Simulation summary

- Mn4Fe2PtNi3 in P4mm, (110) surface, 8.1 Å film: DFT-PBEsol (remark: doubtful) highest spin moment of any atom 3.708 μ_B
- Hf₅RhSb₂(100) slab in No. 140, film thickness 10.9 Å: r²SCAN+D3(BJ) D(E) averaged from about 0.2 eV below to about 0.2 eV above EF 0.901 states/eV per atom
- BaMgO2 in P3121: DFT-PBEsol c44 41.56 GPa, Poisson's ratio (Voigt–Reuss–Hill average) 0.297, polycrystalline P-wave velocity 5.377 km/s, shear sound speed (polycrystalline) 2.889 km/s, Debye temperature (elastic) 375.7 K
- Rh₂Sn₃(112̄0) slab in No. 194, film thickness 8.3 Å: vdW-DF3-opt1 (remark: doubtful: it includes the strain energy of another functional's geometry) surface formation energy 1.25 J/m2
- rock-salt ZrN in Fm-3m: DFT (r2SCAN) D(E) averaged from about 0.4 eV below to about 0.4 eV above EF 0.308 states/eV per atom
- PoBiBr in No. 156, 2D slab, 3 monolayers: MS2 (remark: doubtful: the k-mesh, or the interpolation on it, may be too coarse) work function Φ 3.72 eV
- Hf₃C₂N in No. 164: r²SCAN+SOC D(E) averaged from about 0.4 eV below to about 0.4 eV above EF 0.145 states/eV per atom
- LiO in P42/mnm, neutral H interstitial, 32-atom cell: PBEsol0 calculated largest energy gap near the Fermi level 4.549 eV, calculated energy separation between the highest filled and lowest empty states 0.593 eV, highest spin moment of any atom 0.279 μ_B [experiment: undoped LiO (P63/mmc): optical gap 3.0 eV (powder, 295 K, UV/Vis diffuse reflectance)]
- 3R-LaCuO₂, point defect Ta_La, site fraction 1/8: DFT (r2SCAN) cell parameter a 3.800 angstrom, length of lattice vector c 16.61 angstrom, average distance from the impurity site to the 6 nearest atoms 2.059 angstrom, volume change per atom -4.342 %
- FeNiB2 in P21/m, (010) surface, 6.0 Å film: DFT (r2SCAN) net magnetization 0.31 Bohr magnetons per atom
- Y3Cu2Ga7 in R-3m, neutral Ga vacancy (6-fold site), 48-atom cell: DFT (r2SCAN) D(E) averaged from about 0.4 eV below to about 0.4 eV above EF 0.365 states/eV per atom
- Mg₂ZnHgTe₄ in No. 6: DFT (r2SCAN) average volume per atom 32.8 A^3/atom
- Na₃Ca₃AlSb₄ in No. 186, neutral point defect V_Na, supercell of 44 atoms: DFT (r2SCAN) average outward relaxation of the first-neighbor shell around the defect -0.065 angstrom, maximum atomic displacement in the host lattice 0.243 angstrom
- TaWV₂S₈ in No. 156, neutral point defect v_S (site 4 of 8), supercell of 36 atoms: rev-vdW-DF2 D(E) averaged from about 0.4 eV below to about 0.4 eV above EF 0.466 states/eV per atom, spin polarization P close to the Fermi level -12.61 %, net spin magnetization integrated over the cell 4.834 μ_B, highest spin moment of any atom 0.764 μ_B
- TaMoN in No. 129, point defect Mn_Mo, site fraction 1/8: DFT (LDA) D(E) averaged from about 0.4 eV below to about 0.4 eV above EF 0.334 states/eV per atom
- BaInP, film with its surfaces parallel to the (100) planes, film thickness ~8 Å, plane indexed on the ordered lattice, Sr replacing the outermost Ba atoms: hybrid DFT (HSE06) (remark: doubtful) work function Φ 3.67 eV
- Pb₄SSe₂Te(110) slab in No. 123, film thickness 12.3 Å: r²SCAN+rVV10 electron affinity 3.43 eV
- BaScO₃ in No. 221, point defect Sn_Sc, site fraction 1/8: DFT-PBEsol D(E) averaged from about 0.4 eV below to about 0.4 eV above EF 0.901 states/eV per atom
- Cu2HgSnSe2S2 in Fmm2: hybrid DFT (HSE06) calculated band-gap energy 0.65 eV
- Nb₃Mo₅CN₇ in No. 6, neutral point defect C_N (site 3 of 7), 32-atom supercell, elemental reference states: PET-OMat-S (machine-learned potential) ΔEf 0.82 eV
- BaYCu₂Ge₂ in No. 164, point defect Rb_Ba, site fraction 1/4: DFT (r2SCAN) cell parameter a 4.376 angstrom, length of lattice vector c 8.084 angstrom, average distance from the impurity site to the 20 nearest atoms 3.871 angstrom, volume change per atom 0.702 %
- Sc6CN2 in C2/m, (100) surface, 13.7 Å film: PET-OMAD-S (machine-learned potential) surface formation energy 1.09 J/m2
- IrPtGe₂ in No. 11, neutral point defect V_Pt, 32-atom supercell, elemental reference states: r²SCAN+SOC (remark: doubtful: it includes the strain energy of another functional's geometry) ΔEf 1.63 eV
- ordered Rb₀.₅Na₂.₅As in No. 71, neutral point defect V_As, 32-atom supercell, elemental reference states: DFT (r2SCAN) ΔEf 2.67 eV
- CrMoPt₂Pd₂ in No. 25: DFT-PBEsol average volume per atom 14.1 A^3/atom
- thallium(I) astatide(001) slab in No. 225, film thickness 10.5 Å: hybrid DFT (HSE06) calculated band-gap energy 2.58 eV
- tetragonal molybdenum digermanide, point defect Sb_Ge, site fraction 1/18: r²SCAN+D3(BJ) D(E) averaged from about 0.4 eV below to about 0.4 eV above EF 0.212 states/eV per atom
- MgScCu₂ in No. 194: DFT-PBEsol D(E) averaged from about 0.2 eV below to about 0.2 eV above EF 0.724 states/eV per atom
- Ag₂SnSe₃(010) slab in No. 43, film thickness 6.4 Å: DFT (r2SCAN) ionization energy 5.39 eV
- HfAuAg in P4/nmm, (100) surface, 5.1 Å film: HISS+SOC D(E) averaged from about 0.2 eV below to about 0.2 eV above EF 0.436 states/eV per atom
- Ti₂AgAl₃(010) slab in No. 65, film thickness 18.6 Å: hybrid DFT (HSE06) work function Φ 4.23 eV
- HfTa3V8 in P3m1, Bi substituting for Ta (next to 4 Ta and 12 V), 16.7% Bi: DFT-PBEsol D(E) averaged from about 0.4 eV below to about 0.4 eV above EF 1.167 states/eV per atom